First-principles data

When Co<sub>6</sub>CuRuAl<sub>4</sub> (I4mm) is calculated with BEEF-vdW, the ΔH<sub>f</sub> is -0.25 eV per atom.
We ran DFT-PBEsol on CdHgZn<sub>2</sub>Te<sub>4</sub> (P-4m2) and found that its frequency of the lowest Γ-point optical mode (negative values denote imaginary frequencies) is 27.04 1/cm.
We ran r2SCAN+D3(BJ) on Sn<sub>4</sub>TiS<sub>4</sub>Se<sub>6</sub> (P3m1) (ε<sub>biax</sub> = +1.5% in the (0001) plane) and found that its computed minimum direct band gap is 0.635 eV.
When ScGeTe (P4/nmm) is calculated with DFT-PBEsol, the computed bandgap energy is 0.00 eV.
When Cu<sub>2</sub>ZnSnS<sub>4</sub> (I-42m) is calculated with DFT (LDA), the ΔH<sub>f</sub> is -0.57 eV per atom. In experiments on Cu2ZnSnS4 (I-4), the formation enthalpy is -467.6 kJ/mol.
We ran r2SCAN-L on AgCuGa<sub>2</sub>O<sub>4</sub> (P-6m2) and found that its volume per atom is 11.6 A^3/atom.
When MgZn<sub>2</sub>O<sub>3</sub> (P3m1) (ε<sub>biax</sub> = +3% in the (0001) plane) is calculated with hybrid DFT (HSE06), the computed bandgap energy is 2.89 eV. Experimentally, MgZn2O3 (alloy, P63mc) has a band gap of 3.99 eV (film, optical transmission).
When BeCdSn<sub>2</sub>As<sub>4</sub> (I-4) is calculated with hybrid DFT (HSE06), the computed minimum direct band gap is 0.799 eV.
We ran LAK on GaSnSb (P-3m1) and found that its electronic density of states near the Fermi level (within about 0.2 eV) is 0.016 states/eV per atom.
When ordered Sc<sub>0.8</sub>In<sub>0.2</sub>N (I4/m) is calculated with PET-OMat-S (machine-learned potential), the ΔH<sub>f</sub> is -1.50 eV per atom.
When 2H-WTe2 (P63/mmc) (+0.8% biaxial strain in the (0001) plane) is calculated with r2SCAN+rVV10, the a-axis length is 3.567 Å, the lattice constant c is 14.16 Å, the volumetric mass density is 9.345 g/cm³, the average nearest-neighbour interatomic distance is 2.728 Å, the shortest W–neighbor distance in the first coordination shell is 2.728 Å and the maximum first-shell W–neighbour separation r<sub>max</sub> is 2.728 Å. Measurements on unstrained WTe2 (Pmn21) find a density of 9.43 g/cm³.
When Ti<sub>2</sub>VZn (Cmmm) is calculated with optB88-vdW, the volume per atom is 15.3 A^3/atom.
When BaCaW<sub>2</sub>O<sub>8</sub> (I-4) is calculated with DFT-PBEsol, the ΔH<sub>f</sub> is -2.67 eV per atom.
When Bi2Sb2SSeTe4 (Cm) (+2% uniaxial strain along [001], other dimensions held) is calculated with DFT (LDA), the computed bandgap energy is 0.37 eV.
We ran DFT (r2SCAN) on K<sub>2</sub>NaTlI<sub>4</sub> (P2/m) and found that its static dielectric constant ε<sub>0</sub> is 7.8.
When Li<sub>4</sub>BaN<sub>2</sub> (I4<sub>1</sub>/amd) is calculated with PBEsol+D3, the m<sub>h</sub>* (harmonic average over directions) is 1.923 m_0.
When BeZnSeTe (P3m1) (external pressure of 1 GPa) is calculated with DFT (LDA), the volume per atom is 21.1 A^3/atom.
When Ta3Ni (Pm-3n) is calculated with DFT (r2SCAN) (remark: without LO-TO splitting), the highest optical phonon frequency at Γ is 274 1/cm.
When YAgSe<sub>2</sub> (P3m1) is calculated with DFT (r2SCAN), the m<sub>h</sub>* (harmonic average over directions) is 0.497 m_0.
We ran hybrid DFT (HSE06) on MgSnO3 (R3c) and found that its computed bandgap energy is 4.14 eV. Measurements on MgSnO3 (phase not stated) find an optical gap of 3.38 eV (film, direct allowed, spray-deposited from 1:1 Mg:Sn solution, annealed at 500 C, Tauc plot).
We ran hybrid DFT (HSE06) on ordered Sn<sub>0.5</sub>Si<sub>0.5</sub>O<sub>2</sub> (P222<sub>1</sub>) and found that its a-axis length is 5.306 Å, its cell parameter along the b axis is 8.207 Å, its lattice constant c is 5.049 Å, its volumetric mass density is 3.184 g/cm³ and its average nearest-neighbour interatomic distance is 1.721 Å.
We ran r2SCAN+D3(BJ)-ATM+SOC on Sc6Bi2SbS3 (C2/m) (+0.8% uniaxial strain along [010]) and found that its volume per atom is 21.4 A^3/atom.
When Rh<sub>3</sub>P<sub>2</sub> (P-4m2) is calculated with optPBE-vdW, the electronic density of states near the Fermi level (within about 0.4 eV) is 0.603 states/eV per atom.
We ran r2SCANh on C<sub>3</sub>S<sub>2</sub> (Cmce) (external pressure of 1 GPa) and found that its computed bandgap energy is 2.48 eV.
When ordered AlP<sub>0.5</sub>Sb<sub>0.5</sub> (Pmc2<sub>1</sub>) (ε<sub>biax</sub> = -0.5% in the (001) plane) is calculated with DFT-PBEsol (remark: without LO-TO splitting), the highest optical phonon frequency at Γ is 424 1/cm.
We ran rVV10 on CN<sub>2</sub>OS<sub>2</sub> (P2<sub>1</sub>2<sub>1</sub>2<sub>1</sub>) (external pressure of 1 GPa) and found that its computed minimum direct band gap is 2.268 eV.
When Lu<sub>3</sub>TaO<sub>7</sub> (C222<sub>1</sub>) (lattice fixed to that of La<sub>3</sub>TaO<sub>7</sub>) is calculated with DFT-PBEsol, the frequency of the lowest Γ-point optical mode (negative values denote imaginary frequencies) is -84.88 1/cm, the average high-frequency dielectric constant is 4.517 and the long-wavelength index of refraction (isotropic average) is 2.125.
When zinc-blende GaSb (F-43m) ((001) in-plane biaxial strain of +2%, no out-of-plane cell relaxation) is calculated with mBEEF, the computed bandgap energy is 0.00 eV. When unstrained GaSb (cubic, F-43m) is measured, the band gap is 0.7 eV (300 K).
We ran DFT (r2SCAN) on Ag2SiS3 (Cmc21) and found that its ΔH<sub>f</sub> is -0.48 eV per atom.
When MgLaAu₂Zn₂ (P-3m1) is calculated with vdW-DF2, the electronic density of states near the Fermi level (within about 0.2 eV) is 0.627 states/eV per atom, the modulus of rigidity (Hill average) is 12.15 GPa, the polycrystalline Young's modulus (Hill) is 33.98 GPa, the second-order elastic constant C<sub>11</sub> is 92.64 GPa, the second-order elastic constant C<sub>12</sub> is 58.45 GPa and the second-order elastic constant C<sub>13</sub> is 34.60 GPa.
We ran DFT-PBEsol on Mg<sub>3</sub>Zn<sub>2</sub>S<sub>3</sub>Se<sub>2</sub> (R3m) (external pressure of 2 GPa) and found that its volume per atom is 21.8 A^3/atom.
When La5YAu4Li2 (I4mm) is calculated with hybrid DFT (HSE06), the electronic density of states near the Fermi level (within about 0.4 eV) is 0.749 states/eV per atom.